First-principles data

Compound, Symmetry, System, Method, Remark, E_f [eV/atom], expt.
Cs3Rb5O4, R3m, -, r²SCAN, doubtful: it includes the strain energy of another functional's geometry, -1.08, -
In₂SeS, -, two-dimensional structure, MACE-MPA-0 (machine-learned potential), -, -0.48, -
manganese gold zinc nitride Mn₆AuZnN₂, P4/mmm, -, LDA, -, -0.31, -
platinum tin tungsten telluride PtSnWTe₆, P3m1, -, LDA, doubtful: it includes the strain energy of another functional's geometry, -0.04, -
gallium aluminum antimonide Ga₆AlSb₇, Imm2, -, MACE-MPA-0 (machine-learned potential), -, -0.16, -
potassium zinc arsenide KZn₄As₃, P4/mmm, -, PBEsol+D3(BJ), doubtful: it includes the strain energy of another functional's geometry, -0.21, -
copper aluminum sulfide Cu₃Al₂S₆, R3, -, GGA-PBEsol, -, -0.57, -
Ag5CuBi2, Pmm2, -, GGA-PBE, -, 0.08, -
barium lead zirconium oxide BaPbZr₂O₆, Pmm2, -, GGA-PBEsol, doubtful: it includes the strain energy of another functional's geometry, -2.95, -
chalcopyrite CdSnAs2, I-42d, -, optB88-vdW, -, -0.12, formation enthalpy -60.7 kJ/mol
intermetallic MnFe₂, C2/m, -, GGA-PBEsol, -, -0.01, -
lead ruthenium oxide PbRuO₃, Pm3̄m, -, GGA-PBEsol, -, -0.97, -
intermetallic TmCo₉In₂, P6₃/mmc, -, GGA-PBE, -, -0.02, -
LiPSe₂, Cc, -, PBE+D3, doubtful: it includes the strain energy of another functional's geometry, -0.55, -
yttrium scandium gallium nitride YSc₃GaN₅, R3m, -, PET-MAD-S 1.6 (machine-learned potential), -, -1.73, -
TaSi4C3Ge2, P3m1, -, PET-OMAD-S (machine-learned potential), doubtful: it includes the strain energy of another functional's geometry, 0.07, -
InGa4AsSb4, R3m, -, GGA-PBE, -, -0.15, -
Ta2NbRu3, P4/mmm, -, BLYP, doubtful: it includes the strain energy of another functional's geometry, -0.25, -
WPI, P6̄m2, -, LDA, doubtful: it includes the strain energy of another functional's geometry, 0.13, -
Sn₂ZrTe₄Se₂, -, two-dimensional structure, GGA-PBEsol, -, -0.39, -
TiZrO4, R-3m, -, GGA-PBEsol, -, -3.16, "TiZrO4 (orthorhombic alpha-PbO2 type, disordered, Pbcn): formation enthalpy -2015 kJ/mol, or -3.481 eV/atom (powder, 298 K, oxide-melt solution calorimetry with tabulated oxide enthalpies)"
Ga₅AlP₅As, Cm, -, r²SCAN, doubtful: it includes the strain energy of another functional's geometry, -0.36, -
B1 lithium chloride, -, -, LAK, -, -2.15, "formation enthalpy -409 kJ/mol (298 K, thermochemical tables)"
Ge4SSeTe2, C2/m, -, rSCAN, doubtful: it includes the strain energy of another functional's geometry, -0.04, -